DFT results

SevenNet-0 (machine-learned potential) gives Mo<sub>3</sub>Ta<sub>3</sub>Ge<sub>2</sub>Si (P-62m) a bulk modulus B<sub>0</sub> of 178 GPa.
DFT-LDA predicts that Al3GaP2Sb2 (Pm) (remark: doubtful) has an electron effective mass m* of 0.37 m_0.
When unstrained PbCsCO3F (P-6m2) is measured, the highest zone-centre phonon is 1407 cm⁻¹ (vibrational spectroscopy). PBEsol+SOC predicts that PbCsCO<sub>3</sub>F (P-6m2) ((0001) in-plane biaxial strain of +1%) (remark: without LO-TO splitting) has a maximum zone-center phonon frequency (no LO-TO splitting) of 1401 cm⁻¹.
MS2 gives WTiV2C4 (Pmm2) a near-Fermi-level density of states (DOS, window half-width ≈ 0.2 eV) of 0.564 states/eV per atom.
EAM (force field) predicts that AlNi<sub>5</sub> (Cmmm) (under uniaxial strain of -4.5% in the [001] direction, other dimensions fixed) has a lowest q = 0 optical phonon frequency ν<sub>opt</sub> (minus sign if imaginary) of 193.8 cm⁻¹.
HSE06+D3(BJ) gives AuNO<sub>2</sub>F<sub>6</sub> (P2/m) (remark: doubtful) a hole conductivity effective mass (directional harmonic mean) of 4.233 m_0.
HSE06+BSE predicts that double perovskite strontium aluminum tantalate (Fm-3m) (at 8 GPa) has a binding energy E<sub>bind</sub> of the lowest momentum-direct exciton of 0.690 eV and a RI at 589 nm (incl. excitons) of 2.122.
r²SCAN gives AgInSiSe4 (I-4) a formation energy of -0.54 eV per atom.
PET-MAD-S 1.6 (machine-learned potential) predicts that SnCaBa<sub>2</sub>Se<sub>2</sub>S<sub>2</sub> (P2/m) has a bulk modulus B<sub>0</sub> of 46 GPa.
r2SCAN+rVV10 predicts that Ga<sub>2</sub>In<sub>3</sub>P<sub>3</sub>As<sub>2</sub> (Imm2) has a calculated band gap of 0.83 eV.
r²SCAN predicts that SnTlAlHgBr<sub>4</sub> (Cm) has a cell parameter a of 13.49 Å, a b lattice parameter of 4.399 Å, a lattice constant c of 9.663 Å, a D<sub>calc</sub> of 5.567 g/cc, a mean nearest-neighbor separation of 2.892 Å and a β angle of the conventional unit cell of 115.2 degrees.
PET-OMat-S+D3(BJ) (machine-learned potential) predicts that Na2PtI6 (R-3) (+3% uniaxial strain along [11-20], other dimensions held) has a lowest q = 0 optical phonon frequency ν<sub>opt</sub> (minus sign if imaginary) of 37.65 cm⁻¹.
HSE03 predicts that Ga<sub>4</sub>In<sub>2</sub>P<sub>3</sub>As<sub>3</sub> (P3m1) has a calculated band gap of 0.79 eV.
GGA-PBEsol gives RhMo<sub>3</sub> (P6<sub>3</sub>/mmc) (in the unit cell of Ru<sub>3</sub>Rh) a near-Fermi-level density of states (DOS, window half-width ≈ 0.2 eV) of 1.173 states/eV per atom.
B3LYP gives AlSc<sub>3</sub>N<sub>4</sub> (Pm-3m) (uniaxially strained by -0.75% along [001]) a calculated smallest direct gap of 1.875 eV.
PBEsol+SOC predicts that FeSrF<sub>6</sub> (R-3) (remark: doubtful: the average over energy may be far from the value at the Fermi level itself, and can even change the other way) has a near-Fermi-level density of states (DOS, window half-width ≈ 0.2 eV) of 0.921 states/eV per atom.
vdW-DF-cx gives Pd<sub>2</sub>PtMg (P4/mmm) ((001) in-plane biaxial strain of -2%) a cell volume per atom of 14.9 Å3/atom.
r2SCAN+SOC gives VNbTa<sub>4</sub>N<sub>6</sub> (P-6) a formation energy of -1.30 eV per atom.
MACE-MPA-0 (machine-learned potential) gives BiSrPO<sub>6</sub> (P312) a cell volume per atom of 13.9 Å3/atom.
r²SCAN predicts that RhLaGe<sub>3</sub> (Fmm2) has a cell volume per atom of 19.8 Å3/atom.
r2SCAN+SOC gives PdNbGe (I4mm) a cell volume per atom of 15.8 Å3/atom.
GW (G0W0@PBE) predicts that chlorine azide (Cmc2<sub>1</sub>) (at 2 GPa) has a calculated band gap of 5.30 eV.
vdW-DF-cx gives CuAg<sub>2</sub>Mo<sub>2</sub> (I4mm) (uniaxially strained by +2.4% along [001]) a cell volume per atom of 15.2 Å3/atom.
mBEEF gives Li<sub>2</sub>CsKS<sub>2</sub> (P4mm) a formation energy of -1.38 eV per atom.
r²SCAN predicts that BeRbCl<sub>3</sub> (Cmc2<sub>1</sub>) has a static dielectric constant of 5.3.
PET-OMat-S (machine-learned potential) predicts that Ga<sub>2</sub>ZnPd<sub>2</sub>Sc (P-3m1) has a formation energy of -0.62 eV per atom.
GGA-PBEsol predicts that Ga<sub>3</sub>Rh<sub>6</sub>Zr<sub>2</sub>Hf (Immm) has a bulk modulus B<sub>0</sub> of 204 GPa.
HISS gives RaPbWO6 (P312) a calculated band gap of 3.17 eV.
LDA+U predicts that CdNaCsS<sub>2</sub> (I-4m2) has a bulk modulus B<sub>0</sub> of 29 GPa.
optB88-vdW predicts that InScLiCa (F-43m) has a formation energy of -0.24 eV per atom.
EAM (force field) predicts that CoZrMg (Cmcm) (remark: doubtful: it relaxed to a cell whose proportions differ from the given one's by over 8%) has a cell volume per atom of 17.9 Å3/atom.
HSE gives AlCdNiZr (P-6m2) (in the unit cell of ZrNiAuAl) a calculated band gap of 0.00 eV.